DFT results

MS2 run on Hf2TiNiSi4 (Pmm2) (remark: doubtful: it includes the strain energy of another functional's geometry) finished: ΔHf = -0.33 eV/atom
r²SCAN run on ordered ZnS0.25Te0.75 (P-43m) (remark: doubtful) finished: CBM effective mass = 0.26 m_e
rev-vdW-DF2 run on Ge2C3 (Imm2) finished: ΔHf = 0.73 eV/atom
SG4 run on ZrTa3Pt2Ge4 (P-1) (remark: doubtful: it includes the strain energy of another functional's geometry) finished: relative energy vs. Cm ordering = -10.45 meV atom⁻¹
r²SCAN+SOC run on TcPt3O6 (Cmmm), +3% biaxial strain in the (010) plane, other dimensions held finished: N(E) within ~0.2 eV of EF = 0.320 states/eV per atom, strain energy = 33.00 meV atom⁻¹, mean biaxial stress (tension positive) = 14.52 GPa
r²SCAN+D4 run on La2Te2S (R-3m), -3% biaxial strain in the (0001) plane finished: orientationally averaged effective hole mass (harmonic average) = 0.628 m_e, strain energy = 13.93 meV atom⁻¹, mean biaxial stress (tension positive) = -2.110 GPa
PET-OMAD-S (machine-learned potential) run on Pb4Ga4GeS12 (P-421c), +3.6% biaxial strain in the (001) plane finished: average volume per atom = 24.2 Å3/atom [observed: unstrained Pb4Ga4GeS12 (P-421c): volume = 23.43 Å³/atom (293 K, diffraction)]
PBEsol run on Mg3La3RuPd2 (P-62m) finished: computed E_gap = 0.00 eV
HSE06 run on V2Pd2GeSi (Pmc21) finished: N(E) within ~0.4 eV of EF = 0.381 states/eV per atom, spin polarization around the Fermi energy = -5.26 %, largest on-site spin moment = 2.242 μ_B
r²SCAN run on Ru4Ag2CuNi5 (Cm), Cm order with 22% unlike pairs finished: ΔHf = 0.37 eV/atom
r²SCAN run on Cd3SnTe3S (Cm) finished: mean distance between the cadmium site and the 6 closest atoms = 3.174 Å
LDA run on Si4Se5S (C2/m) finished: N(E) within ~0.2 eV of EF = 0.259 states/eV per atom
PBEsol run on Ga2B3As3Sb2 (Imm2) finished: ΔHf = 0.19 eV/atom
r²SCAN run on Fe6GaSi (R-3m) finished: magnetic moment per atom = 1.78 μB per atom
LDA+U run on trirutile Ta2VO6 (remark: not the ground state) finished: largest on-site spin moment = 2.502 μ_B
PET-OMAD-S+D3(BJ) (machine-learned potential) run on Rh4BiP3S4 (R3), P1 order with 50% unlike pairs finished: average volume per atom = 15.5 Å3/atom
MACE-MPA-0 (machine-learned potential) run on ordered Cd0.25Hg0.75S0.5Te0.5 (R3m) finished: elastic stiffness constant C44 = 10.97 GPa, Poisson's ratio νH in the Hill approximation = 0.347, speed of sound (longitudinal, polycrystalline) = 2.909 km/s, vt (polycrystal) = 1.408 km/s, θD^el = 148.3 K
SevenNet-l3i5 (machine-learned potential) run on ordered Ba0.5Ca0.5HfO3 (Fm-3m) finished: ΔHf = -3.31 eV/atom
EAM (force field) run on Ta8Ni3Pt (Ibam) finished: vt (polycrystal) = 1.858 km/s, θD^el = 247.1 K
HSE06+D3 run on C6H12N2PdS4 (P-1) finished: a = 6.465 Å, unit cell dimension b = 7.048 Å, lattice constant c = 7.584 Å, ρ_calc = 2.015 g/cm³, avg. NN distance rNN = 1.274 Å, minimum first-shell distance around Pd = 2.311 Å [observed: a = 6.482, b = 7.034, c = 7.68 Å (295 K, X-ray diffraction, on the paper's own axes)]
MACE-MPA-0 (machine-learned potential) run on TiFe4Ir (F-43m), -1.2% uniaxial strain along [001] finished: average volume per atom = 12.7 Å3/atom
r²SCAN run on GeSiC2 (Pmm2) finished: N(E) within ~0.2 eV of EF = 0.263 states/eV per atom, average vF = 7.669 10⁵ m/s
r²SCAN run on In2Sn7 (P-31m), +1% biaxial strain in the (0001) plane, other dimensions held finished: N(E) within ~0.2 eV of EF = 0.429 states/eV per atom, mean biaxial stress (tension positive) = 1.115 GPa
HSE06 run on WC-type MoP, -2% biaxial strain in the (11-20) plane finished: computed E_gap = 0.00 eV [observed: unstrained MoP (P-6m2): band gap = 0 eV (a metal, no gap)]
MN15 run on CrGaF6 (R-3) finished: computed E_gap = 6.98 eV
r²SCANh run on Al8N2AsP3Sb2 (C2), on the lattice of Ga8N2AsP3Sb2 finished: computed E_gap = 1.63 eV
GW (G₀W₀@HSE06) run on ordered Mg0.25Hg0.75S (R3m) finished: computed lowest direct band-gap energy E_dir = 1.047 eV
PBEsol run on Pd2As (Cmc21) finished: N(E) within ~0.4 eV of EF = 0.356 states/eV per atom
PET-OMat-S (machine-learned potential) run on ordered MnAl0.5Ga0.5 (P4/mmm) finished: average volume per atom = 12.9 Å3/atom
PBEsol run on SrAl2S4 (I422) finished: average volume per atom = 22.7 Å3/atom
LAK run on CuTi2Sb3 (P-4m2) finished: N(E) within ~0.2 eV of EF = 0.679 states/eV per atom
rev-vdW-DF2 run on Al6Se5S (P3m1), at 2 GPa finished: orientationally averaged effective hole mass (harmonic average) = 0.369 m_e